Calculated properties

According to HSE06+D3, orthorhombic MgTe2O5 (space group Pbcn, #60) has a calculated bandgap energy of 3.32 eV.

At the LAK level, chalcopyrite AgGaS2 (space group I-42d) shows a lattice parameter along the a axis of 5.891 Å and a unit cell dimension c of 10.463 Å. As measured, it has a = 5.755 Å.

At the revPBE+D3 level, tetragonal CsO2 shows a lattice parameter along the a axis of 4.497 Å and a unit cell dimension c of 7.431 Å. As measured, it has a = 6.293 Å (tetragonal).

At the HSE06 with spin-orbit coupling level, In4(P2S6)3 (space group P21/c) (on the r2SCAN+rVV10 structure) shows a calculated minimum direct band gap of 2.62 eV.

According to PBE+U, orthorhombic perovskite FeTmO3 has a mean atomic volume of 11.3 Å³/atom. In experiments on FeTmO3 (Pnma), the volume is 11.10 Å³/atom (diffraction).

According to vdW-DF3-opt2, cubic SrF2 (space group Fm-3m) has a C33 of 125 GPa, a C44 of 32.1 GPa and a C66 of 32.1 GPa. Experiment gives SrF2 (Fm-3m) a C44 of 31.87 GPa (single crystal, 300 K).

According to r2SCAN, cubic La2O3 (space group Ia-3) has a lattice parameter along the a axis of 11.406 Å. Experiment gives La2O3 (Ia-3) a = 11.42 Å (cubic, Mn2O3 type).

At the LAK level, rhombohedral Bi2Te3 (space group R-3m) shows a C33 of 21.5 GPa, a C44 of 9.7 GPa and a C66 of 20.6 GPa. Measurements on it find a C33 of 52 GPa (Brillouin scattering near the c axis), a C44 of 25 GPa (Brillouin scattering near the c axis) and a C66 of 23.35 GPa (single crystal, 300 K, sound velocity).

According to r2SCAN, triclinic BaPdI4O12 (space group P1, #1) has an energy required to separate the solid into free neutral atoms of 3.25 eV/atom.

According to r2SCANh, eulytine-type Bi4Ge3O12 has an aggregate shear modulus of 46.4 GPa, a Young's modulus of a randomly oriented polycrystal of 110 GPa, an effective isotropic Poisson ratio of 0.184, a C11 of 122 GPa, a C12 of 25.9 GPa and a C13 of 25.9 GPa. Measurements on it find a C11 of 115.8 GPa (single crystal, 298 K) and a C12 of 27 GPa (single crystal, 298 K).

At the PBE level, chalcopyrite CdSiAs2 (space group I-42d) shows a lattice parameter along the a axis of 5.967 Å and a unit cell dimension c of 11.079 Å. In the lab, CdSiAs2 (I-42d) shows a = 5.884, c = 10.882 Å (chalcopyrite, 298 K).

According to LDA, rock salt TbN has an aggregate shear modulus of 135 GPa, a Young's modulus of a randomly oriented polycrystal of 325 GPa, an effective isotropic Poisson ratio of 0.206, a C11 of 394 GPa, a C12 of 80.1 GPa and a C13 of 80.1 GPa.

According to HSE06, hexagonal Mn2Nb (space group P63/mmc, #194) has a spin magnetic moment of Nb of 0.44 Bohr magnetons and a spin magnetic moment of Mn of 3.99 Bohr magnetons.

At the HSEsol level, rhombohedral Ag5IO6 (space group R-3c, #167) shows an E_f of -0.18 eV/atom.

At the rVV10 level, hexagonal Mo3Ni2O8 (space group P63mc, #186) shows an E_f of -1.72 eV/atom.

At the r2SCAN level, lawsonite (CaAl2Si2O7(OH)2·H2O) (space group Cmcm, #63) shows a lattice parameter along the a axis of 5.817 Å, a unit cell dimension b of 8.822 Å and a unit cell dimension c of 13.129 Å. In the lab, it shows a = 5.854, b = 8.797, c = 13.139 Å (diffraction, on the paper's own axes).